First-principles data

r2SCAN gives titanium diantimonide (C2/m, monoclinic) a V/N of 22.9 Å3/atom. As measured, TiSb2 (I4/mcm) has a volume of 21.51 Å³/atom (293 K, diffraction).
r2SCAN shifted to the HSE06 gap predicts that PdF4 (Fdd2) has a photon energy hν at the 1 per micron onset of direct absorption of 3.00 eV, a calculated absorption threshold measured from the band-gap energy of 0.02 eV, a photon energy hν at the 10 per micron onset of direct absorption of 3.19 eV, an optical absorption coefficient for vertical transitions at a wavelength of 589 nm of 0.00 per μm and a η_max of an ideal 0.5 μm thick solar cell (direct transitions only) of 4.6 %.
r2SCAN+rVV10 predicts that TaCs2SeBr5 (I4mm, tetragonal) has an n-type DOS effective mass of 2.4 m_e, an effective DOS Nc (T = 300 K) of 9.1e+19 cm^-3, an energy separation to the next conduction band of 0.59 eV, an effective mass (holes) of 1.6 m_e, a density of states effective mass of holes of 3.8 m_e and an effective density of states in the valence band at room temperature of 1.9e+20 cm^-3.
r2SCAN+U predicts that Ni3(AsO4)2 (Cmce) has a mh* (∥ a) of 1.4 m_e, a b-axis hole mass mh,b of 2.7 m_e and a hole effective mass along [001] of 8.9 m_e.